How well do first-principles methods describe L21 TmAu2In?

### Lattice constant a
| source | value | notes |
|---|---|---|
| experiment | 6.856 Å | diffraction |
| GGA-PBEsol | 6.878 Å | calculated |

### Volume
| source | value | notes |
|---|---|---|
| experiment | 20.14 Å³/atom | diffraction |
| GGA-PBEsol | 20.34 Å³/atom | calculated |
| PET-OMat-S (machine-learned potential) | 20.74 Å³/atom | calculated |
| PBE+U | 21.77 Å³/atom | calculated |
| r²SCAN | 20.34 Å³/atom | calculated |
| r2SCAN+rVV10 | 20.48 Å³/atom | calculated |
| GGA-PBE | 20.96 Å³/atom | calculated |
| MACE-MPA-0 (machine-learned potential) | 21 Å³/atom | calculated |